{"compound": "Mg2Sc2O5", "space_group": "P63/mmc", "system": "-3% uniaxial strain along [1-100]", "method": "r2SCAN meta-GGA", "volume [Å³ per atom]": 12}
{"compound": "CoGa3Ge2Sc3", "space_group": "#189", "system": "-0.75% uniaxial strain along [1-100]", "method": "r2SCAN meta-GGA", "volume [Å³ per atom]": 17}
{"compound": "Co3Pt", "space_group": "#139", "system": "-3% uniaxial strain along [001]", "method": "DFT (PBEsol)", "volume [Å³ per atom]": 12}
{"compound": "Ga2InSe2Te", "space_group": "#156", "system": "at 1.5 GPa", "method": "rev-vdW-DF2", "volume [Å³ per atom]": 27}
{"compound": "C4H9PO4Se", "space_group": "#7", "system": "at 4 GPa", "method": "HSE06+D3", "volume [Å³ per atom]": 9}
{"compound": "NbMoAl6", "space_group": "P4/mmm", "system": "-1.5% uniaxial strain along [001]", "method": "rVV10", "volume [Å³ per atom]": 15}
{"compound": "C20H10N4O2", "space_group": "#2", "system": "at 1 GPa", "method": "PET-OMat-S+D3(BJ) (machine-learned potential)", "volume [Å³ per atom]": 9, "experiment": "C20H10N4O2 (P-1) at ambient pressure: volume = 10.30 Å³/atom (296 K, diffraction)"}
{"compound": "AsBrCl2Hg3", "space_group": "#6", "method": "DFT (PBEsol)", "remark": "doubtful", "volume [Å³ per atom]": 30}